formula & symmetry & case & method & remark & result & measured \\
\hline
Li$_2$Sn & P6$_3$/mmc & - & PBEsol & - & calculated band gap 0.00 eV & - \\
Cd$_2$ZnS$_2$Se & I-4m2 & - & PBE0@PBE & - & calculated band gap 2.67 eV & - \\
SnGeO4 & I-4m2 & -1.5% biaxial strain in the (100) plane & PET-OMAD-S+D3(BJ) (machine-learned potential) & - & volume 11.7 Å³ per atom & - \\
alpha-B & R-3m & -1% biaxial strain in the (0001) plane & r2SCAN+rVV10 & - & hole mass (harmonic mean over directions) 0.261 m_e; energy relative to the unstrained cell 2.779 meV/atom; mean in-plane stress, positive in tension -6.051 GPa & unstrained B (β-rhombohedral, R-3m): hole mass 1.8 m_e \\
GaIn2 & Fm-3m & - & PBEsol & doubtful & mean Fermi velocity 11.27 10⁵ m/s & - \\
Pb$_2$SnS$_2$Se & I4/mmm & +1.5% biaxial strain in the (001) plane, other dimensions held & SCAN & - & energy relative to the unstrained cell 5.049 meV/atom; mean in-plane stress, positive in tension 2.010 GPa & - \\
BeSO$_4$ & I-4 & - & PBEsol & doubtful & hole mass (harmonic mean over directions) 4.528 m_e & - \\
half-Heusler TiNiSn & F-43m & - & r2SCAN & - & mean electron mass 0.78 electron masses & electron mass 1.9 m_e (half-Heusler, polycrystal, 1.3e+19 carriers per cm³, 298 K, density-of-states, derived from Seebeck coefficient and carrier density, minor Ti6Sn5 and Sn phases, Seebeck and Hall) \\
NaPd & Fd-3m & - & r2SCAN & doubtful & resistivity at 300 K 12.2 μΩ cm & - \\
rock salt BaSe & Fm-3m & - & PBE0@PBE & - & calculated smallest direct gap 3.673 eV & smallest direct gap 3.66 eV (NaCl type, single crystal, 2 K, direct gap at X point) \\
anti-NiAs-type NbN & - & +1% biaxial strain in the (0001) plane & PBEsol & - & volume 10.6 Å³ per atom & unstrained NbN (P63/mmc): volume 10.55 Å³/atom (diffraction) \\
InGaB$_2$N$_4$ & I-4 & - & PBEsol & - & static permittivity 12.0 & - \\